Simulation summary

LiZrRuAs (F-43m, No. 216) was studied in GGA-PBEsol, where its calculated minimum direct band gap equals 1.388 eV.

2H-WS2 (P63/mmc, No. 194) was studied in vdW-DF, where its calculated minimum direct band gap equals 1.651 eV. In the lab, it shows a smallest direct gap of 1.97 eV (roughly, as the A exciton's energy, at an unstated temperature, by spectroscopic ellipsometry, on exfoliated multilayer flakes).

Within GW (G₀W₀@r2SCAN), SnPtS2Se2 (Imm2, No. 44) is found to have a calculated minimum direct band gap of 1.398 eV.

CuHg2GaTe4 (Cm) was studied in HISS, where its calculated minimum direct band gap equals 0.523 eV and its directionally averaged hole effective mass (harmonic mean) equals 0.176 m0.

Within HSE06 hybrid DFT, Cu4TiTe4 (I-42m) is found to have a calculated minimum direct band gap of 1.857 eV.

Within HISS, GaAlBiSb (Cc, No. 9) is found to have a calculated minimum direct band gap of 0.915 eV.

Cs2SeI4 (I4/mmm, No. 139) was studied in GGA-PBEsol, where its calculated minimum direct band gap equals 1.581 eV.

Within HSE06 hybrid DFT, V2RuNiSn2 (I-42d, No. 122) (at the lattice parameters of Ta2RuNiSn2) is found to have a calculated minimum direct band gap of 0.827 eV.

Al3As2Sb (P3m1) (at 4 GPa) was studied in r2SCAN meta-GGA, where its calculated minimum direct band gap equals 0.878 eV.

zinc-blende SiGe (F-43m) (+1.2% biaxial strain in the (111) plane) was studied in WC, where its calculated minimum direct band gap equals 1.232 eV.

Within B3LYP, Al6As5Sb (C222) (at 2 GPa) is found to have a calculated minimum direct band gap of 2.382 eV.

Within HSEsol, Rb2CdF4 (I4/mmm, No. 139) (biaxially strained by +1.6% in the (001) plane, cell otherwise fixed) is found to have a calculated minimum direct band gap of 6.786 eV.

Within HSE06 hybrid DFT, rhombohedral Ca3SiO5 (R3m, No. 160) (uniaxial [0001] strain of +1%) is found to have a calculated minimum direct band gap of 4.852 eV.

zinc-blende BP (uniaxial [110] strain of +1%) was studied in LDA (VWN), where its calculated minimum direct band gap equals 3.255 eV. In experiments on BP (F-43m), the smallest direct gap is 4.25 eV (film, photo- and electroreflectance).

Cu2AlBSe4 (I-4, No. 82) (uniaxial [001] strain of +3%) was studied in evGW0@PBEsol, where its calculated minimum direct band gap equals 2.387 eV.

HfSSe (Pnma, No. 62) was studied in MS1, where its calculated minimum direct band gap equals 1.193 eV.

Al5C3N (P63mc, No. 186) ((0001) plane strained biaxially by +1%) was studied in GGA-PBEsol, where its calculated minimum direct band gap equals 1.486 eV.

Ca3SbIBr2 (P4/mmm, No. 123) was studied in B1WC, where its calculated minimum direct band gap equals 2.204 eV.

Within HISS+SOC, 2H-WTe2 is found to have a calculated minimum direct band gap of 1.034 eV.

Within DFT-LDA, GaAl2As3 (I-4m2) (+1.2% biaxial strain in the (110) plane) is found to have a calculated minimum direct band gap of 1.134 eV.

Within HISS, Pb3Se4 (Pbam, No. 55) (remark: doubtful: it relaxed to a cell whose proportions differ from the given one's by over 8%) is found to have a calculated minimum direct band gap of 0.333 eV.

LiAgGa2Te4 (I-4) was studied in PBEsol+D3(BJ), where its calculated minimum direct band gap equals 0.994 eV.

Within RS-DDH, ScInN2 (Pmma, No. 51) is found to have a calculated minimum direct band gap of 2.080 eV.

RbCuO (I4/mmm, No. 139) was studied in HSE06 hybrid DFT, where its calculated minimum direct band gap equals 2.752 eV.